Computed values

MoTiHf2Si2 (P2_1/m) was studied in PBE, where its density of electronic states g(E) within roughly 0.4 eV on either side of the Fermi level equals 0.582 states/eV per atom, its degree of spin polarisation around EF equals -11.37 % and its maximum local spin moment equals 0.322 Bohr magnetons. Within PBE, tetragonal silver gallium sulfide is found to have a theoretical minimum direct energy gap of 1.091 eV. In the lab, AgGaS2 (I-42d) shows a band gap of 2.73 eV. Within PBE, Ru2NbTi (P4/mmm) (+2% biaxial strain in (001), no Poisson relaxation) is found to have a density of electronic states g(E) within roughly 0.2 eV on either side of the Fermi level of 1.022 states/eV per atom, a Fermi-surface average of vF of 3.076 10⁵ m/s, an E_strain of 17.30 meV atom⁻¹ and a half-trace of the in-plane stress tensor (compression negative) of 8.745 GPa. pyrite-type tin dioxide (Pa-3) was studied in r2SCAN, where its cell volume per atom equals 11.0 Å^3/atom. Experimentally, SnO2 (P42/mnm) has a volume of 11.92 Å³/atom (diffraction). Al3GaP3As (R3m) was studied in GFN1-xTB (tight binding), where its cell volume per atom equals 21.7 Å^3/atom. Ta3VO10 (Pm) (-3% biaxial strain in the (001) plane) was studied in PET-MAD-S 1.6 (machine-learned potential), where its E_strain equals 24.56 meV atom⁻¹ and its half-trace of the in-plane stress tensor (compression negative) equals -10.82 GPa. InSb (indium antimonide) (Pmmn) (uniaxially strained by -3% along [010]) was studied in PBE (remark: doubtful), where its Fermi-surface average of vF equals 10.77 10⁵ m/s and its E_strain equals 0.671 meV atom⁻¹. ScBN2 (Cm) (in the AlBN2 lattice) was studied in r2SCAN, where its density of electronic states g(E) within roughly 0.4 eV on either side of the Fermi level equals 0.171 states/eV per atom. Within PBE, AlGaIn2N4 (Pm) (biaxially strained by +1% in the (010) plane) is found to have a d_max from N to its first coordination shell of 2.217 Å and a strain component in the direction normal to (010) of -0.667 %. Within LDA, ScGa5N6 (R3) (remark: doubtful: it includes the strain energy of another functional's geometry) is found to have an E_form of -0.89 eV/atom. Within PBE, BAlAsSb (P3m1) is found to have an E_form of 0.04 eV/atom. Within LDA, 10H-ZnS (P63mc) (+3% biaxial strain in the (10-10) plane) is found to have a hole effective mass (harmonic mean over directions) of 0.340 m_0. In experiments on unstrained ZnS (phase not stated), the hole mass is 0.58 m_e (300 K, zincblende and wurtzite not distinguished). Within LDA, Sn3S2Se4 (Cm) is found to have a hole effective mass (harmonic mean over directions) of 1.077 m_0. Mo2WNb (P2/m) (biaxially strained by -1% in the (001) plane) was studied in PBE, where its d_max from Nb to its first coordination shell equals 2.810 Å and its strain component in the direction normal to (001) equals 1.024 %. Within r2SCAN0, Mg2AsI (P3m1) (biaxially strained by -0.75% in the (10-10) plane) is found to have a theoretical minimum direct energy gap of 3.558 eV. Within PBEsol+D3, Sn4S3Se5 (Cm) (biaxially strained by -4.5% in the (010) plane) (remark: doubtful: the gap is so narrow that the bands may be crossed or inverted) is found to have a theoretical energy gap of 0.04 eV. Cd4S2SeTe (Pm) was studied in Stillinger-Weber (force field), where its bulk modulus K equals 54 GPa. Within PBEsol, WSe3 (tungsten triselenide) (P-1) is found to have an E_form of -0.07 eV/atom. Within HSE06@PBE, CsBr (cesium bromide) (Fm-3m) (in the CsI lattice) is found to have a theoretical minimum direct energy gap of 5.140 eV. Measurements on unstrained CsBr (CsCl type, Pm-3m) find a band gap of 7.3 eV (mostly low-temperature values). Pd2LaGe2 (I4/mmm) (in the CaPd2Ge2 lattice) was studied in PBEsol, where its ⟨dNN⟩ equals 2.636 Å and its average of the 16 shortest interatomic distances from the La site equals 3.284 Å. Within PBEsol, GaScN2 (P4/mmm) (biaxially strained by -0.5% in the (100) plane) is found to have a cell volume per atom of 10.4 Å^3/atom. PbSnSSe (Pm) (-2.25% strain along [010], no Poisson relaxation) was studied in LDA, where its E_strain equals 3.647 meV atom⁻¹ and its axial stress under uniaxial loading (tensile positive) equals -2.108 GPa. Ti2CS (P63/mmc) was studied in r2SCAN, where its cell volume per atom equals 12.5 Å^3/atom. In experiments on it, the volume is 12.49 Å³/atom (diffraction). Within PBEsol, monoclinic silver orthovanadate is found to have a cell volume per atom of 14.0 Å^3/atom. In the lab, it shows a volume of 14.55 Å³/atom (153 K, diffraction).